Simulation summary

Within HSE06, Ti2Zn [#189] (remark: doubtful: it relaxed to a cell whose proportions differ from the given one's by over 8%) is found to have an elastic constant C33 of 208.4 GPa, an elastic constant C44 of 70.09 GPa, a Poisson's ratio (Hill average) of 0.267, a longitudinal speed of sound in a polycrystal of 6.031 km/s, a transverse speed of sound in a polycrystal of 3.400 km/s and an elastic Debye temperature of 442.4 K.
GaAl4N5 [#44] was studied in PET-MAD-S 1.6 (machine-learned potential) (remark: without LO-TO splitting), where its top optical phonon equals 798 cm⁻¹.
Within HSE12s, LaYSeP [#160] is found to have a density of states within about 0.2 eV of the Fermi level of 0.312 states/eV per atom and a mean Fermi velocity of 7.254 10⁵ m/s.
Within HSE06, VWCu2 [#65] is found to have a calculated band gap of 0.00 eV.
SnGeO4 [#119] (-1.6% (001) biaxial strain) was studied in evGW@r2SCAN, where its calculated smallest direct gap equals 4.831 eV.
Within vdW-DF-C09, Ba3Mg3Sb2AsH3 [#146] is found to have an elastic constant C13 of 22.13 GPa, an elastic constant C33 of 36.72 GPa, an elastic constant C44 of 33.72 GPa, a Poisson's ratio (Hill average) of 0.211, a longitudinal speed of sound in a polycrystal of 3.970 km/s and a transverse speed of sound in a polycrystal of 2.402 km/s.
Within r²SCAN, Zr2MoAg [#123] is found to have a lowest optical phonon at the zone centre (negative if imaginary) of 90.20 cm⁻¹.
Within GGA-PBEsol, Cs2HfCl2I4 [C2/m] is found to have a highest zone-centre vibration of the computed cell of 289.5 cm⁻¹.
delta-AuSn [#194] was studied in r²SCAN, where its density of states within about 0.2 eV of the Fermi level equals 0.311 states/eV per atom, its mean Fermi velocity equals 11.87 10⁵ m/s, its Drude plasma energy (mean over directions) equals 7.477 eV, its Drude plasma energy (in the basal plane) equals 7.684 eV, its Drude plasma energy (along c) equals 7.044 eV and its resistivity times mean free path, ρλ (mean over directions) equals 11.00 10⁻¹⁶ Ω m².
Ba3Al2 [#164] was studied in TM, where its calculated band gap equals 0.00 eV.
silver sesquioxide (Ag2O3) [#43] ([001] axis strained uniaxially by +3%) was studied in GGA-PBEsol, where its volume equals 12.5 Å³ per atom. When unstrained Ag2O3 (Fdd2) is measured, the volume is 12.36 Å³/atom (diffraction).
BaAgGe [#129] was studied in r2SCAN+SOC, where its volume equals 27.9 Å³ per atom.
Within SevenNet-0 (machine-learned potential), Mg2Sc6BO [#225] is found to have a bulk modulus of 89 GPa.
RbHgScF6 [#149] (+2.4% strain along [11-20], no Poisson relaxation) was studied in SOGGA11-X, where its calculated smallest direct gap equals 7.687 eV.
TaVPd10 [#12] was studied in r²SCAN, where its density equals 12.01 g/cm³, its mean distance to the nearest neighbour equals 2.713 Å, its lattice constant a equals 7.861 Å, its lattice constant b equals 7.862 Å, its lattice constant c equals 6.122 Å and its β of the conventional cell equals 108.7 °.
Within PET-MAD-S 1.6 (machine-learned potential), Sc6In4AlGa [#139] is found to have a transverse speed of sound in a polycrystal of 2.701 km/s and an elastic Debye temperature of 322.1 K.
Within GGA-PBEsol, Ca2ZnO3 [C2/m] (remark: without LO-TO splitting) is found to have a top optical phonon of 505 cm⁻¹.
Within r²SCAN, WPd2 [#71] is found to have a density of states within about 0.2 eV of the Fermi level of 0.536 states/eV per atom and a mean Fermi velocity of 5.253 10⁵ m/s.
InFeF6 [#2] was studied in PBEsol0, where its shear modulus (Hill average) equals 27.41 GPa, its Young's modulus (Hill average) equals 52.98 GPa, its largest spin moment on one atom equals 4.268 μB, its Poisson's ratio (Hill average) equals -0.033, its longitudinal speed of sound in a polycrystal equals 3.575 km/s and its transverse speed of sound in a polycrystal equals 2.569 km/s.
Within optB86b-vdW, Ti4RhCu [#65] (remark: doubtful: it includes the strain energy of another functional's geometry) is found to have an energy of formation of -0.36 eV per atom.
Within rVV10, Sc2GeS4 [#166] is found to have a volume of 23.3 Å³ per atom.
Within PET-OMAD-S (machine-learned potential), In2GaBAs4 [Pmm2] is found to have a shear modulus (Hill average) of 34.03 GPa, a Young's modulus (Hill average) of 87.24 GPa, a Poisson's ratio (Hill average) of 0.282, a Vickers hardness (empirical estimate) of 5.138 GPa, a longitudinal speed of sound in a polycrystal of 4.480 km/s and a transverse speed of sound in a polycrystal of 2.469 km/s.
TiRu5Al4 [P4/mmm] was studied in vdW-DF3-opt2, where its density of states within about 0.2 eV of the Fermi level equals 0.763 states/eV per atom.
GaSeCl [#11] was studied in HSE06+D3, where its lowest optical phonon at the zone centre (negative if imaginary) equals 49.97 cm⁻¹.